Calculated properties

compound, symmetry, case, functional, remark, result, experiment
brannerite-type zinc metavanadate, -, uniaxially strained by +2% along [001], HSE06, doubtful, conduction-band effective mass 1.76 m0, -
SrCu2GeSe4, I-42m, -, SevenNet-l3i5 (machine-learned potential), -, compression modulus 40 GPa, -
FeCoRuGe, P3m1, P3m1 order with 33% unlike pairs, PET-OMat-S (machine-learned potential), -, atomic volume 12.7 Å3/atom, -
Cs2Mg2Zn6As3P3, Fmm2, Fmm2 order with 47% unlike pairs, WC, doubtful: it includes the strain energy of another functional's geometry, energy difference ΔE with respect to the C2 arrangement having 73% dissimilar-atom pairs 1.528 meV/atom, -
tetragonal K2CdSiTe4, I-42m, -, HSE06, -, lattice constant a 8.669 Å; unit-cell edge length c 7.242 Å; mass per unit volume 4.448 g/cm3; avg. NN distance rNN 2.844 Å; shortest Cd–X distance (X in the first shell) 2.872 Å; maximum first-shell bond length around cadmium 2.872 Å, -
Ga2SbAs, Cm, Cm order with 54% unlike pairs, r2SCAN, -, E_f -0.30 eV per atom, -
tetragonal CaMg2AgSi, I4mm, -, SevenNet-0 (machine-learned potential), without LO-TO splitting, highest optical phonon frequency at Γ 262 cm^-1, -
monoclinic NbRu3O8, C2/m, under an applied pressure of 20 GPa, SCAN, -, density of electronic states g(E) within roughly 0.4 eV on either side of the Fermi level 0.583 states/eV per atom, -
tetragonal LaAsSb, P4/nmm, -, PBEsol, -, atomic volume 26.3 Å3/atom, -
rhombohedral SiSb, R3m, -, optB88-vdW, -, density of electronic states g(E) within roughly 0.2 eV on either side of the Fermi level 0.025 states/eV per atom, -
CuAu-ordered copper indium sulfide, P-4m2, under biaxial strain of -0.8% in the (001) plane, PBEsol, -, atomic volume 20.7 Å3/atom, unstrained CuInS2 (I-42d): volume = 21.22 Å³/atom (diffraction)
orthorhombic copper aluminum diselenide (CuAlSe2), Pmn21, -, PBEsol, -, atomic volume 21.5 Å3/atom, CuAlSe2 (I-42d): volume = 21.54 Å³/atom (diffraction)
NiAs-type barium oxide, P63/mmc, -, HSE06+BSE, -, median of the energy distribution of optical transitions 7.115 eV, -
rhombohedral LaCdPSe, R-3m, at the lattice parameters of LaCdPS, SevenNet-0 (machine-learned potential), -, compression modulus 73 GPa, -
hexagonal MnFe6Ge, P-6m2, uniaxially strained by +1.2% along [11-20], SevenNet-0 (machine-learned potential), -, atomic volume 11.6 Å3/atom, -
orthorhombic calcium disulfide (CaS2), Pna21, -, HSE06, -, mass per unit volume 2.528 g/cm3; avg. NN distance rNN 2.343 Å; lattice constant a 8.574 Å; b 4.356 Å; unit-cell edge length c 7.331 Å; S-site bond distance averaged over the first neighbor shell 2.100 Å, -
trigonal ordered In0.125Ga0.875Te0.375Se0.625, P3m1, under biaxial strain of +3% in the (0001) plane, r²SCAN50, -, calculated bandgap 2.67 eV, -
tetragonal W5Mn3, P4/mmm, -, r2SCAN, -, E_f 0.25 eV per atom, -
monoclinic BaCdGeS4, P21/m, -, PBEsol, -, calculated bandgap 1.73 eV, "BaCdGeS4 (orthorhombic, Fdd2): band gap = 2.58 eV"
tellurite (tellurium dioxide), -, under an applied pressure of 4 GPa, rev-vdW-DF2, -, directional harmonic mean hole mass ⟨1/mh*⟩⁻¹ 0.754 m0, -
orthorhombic dizirconium silicide (Zr2Si), Pnma, -, r2SCAN, -, E_f -0.71 eV per atom, Zr2Si (I4/mcm): formation enthalpy = -210 kJ/mol (298 K)
orthorhombic Cs3H2F, Cmcm, -, HSE06, -, E_f -1.02 eV per atom, -
monoclinic AsSbSeTe2, C2, -, PBEsol, -, lattice constant a 10.28 Å; b 7.906 Å; unit-cell edge length c 7.184 Å; mass per unit volume 6.256 g/cm3; avg. NN distance rNN 2.619 Å; β (conventional cell) 105.1 °, -
triclinic C4H6N4O3Se2, P-1, -, HSE06+D3(BJ), -, calculated minimum direct band gap 4.231 eV, -